Computed values

As measured, ZnS (F-43m) has a volume of 20.51 Å³/atom (diffraction). Within PBEsol, cubic ZnS is found to have a V/N of 19.2 Å3/atom.